trigonal Cs3Sb2Br9 (P-3m1) | HSEsol | calculated energy gap: 2.4 eV [experimental value: optical gap = 2.52 eV (powder, absorption edge)]
monoclinic Li2ZrO3 (C2/c) | r2SCAN+D4 | unit-cell edge length a: 5.345 Å | cell length b: 9.021 Å | cell length c: 5.380 Å | angle β between lattice vectors a and c: 111.82 ° [experimental value: a = 5.427, b = 9.031, c = 5.423 Å (powder X-ray diffraction, on the paper's own axes)]
rock-salt BaTe | revPBE+D3 | unit-cell edge length a: 6.959 Å [experimental value: a = 7.001 Å (NaCl type, 298 K)]
LiCaAlF6 (LiCAF) | rev-vdW-DF2 | volume per atom: 12 Å³/atom [experimental value: volume = 11.57 Å³/atom (diffraction)]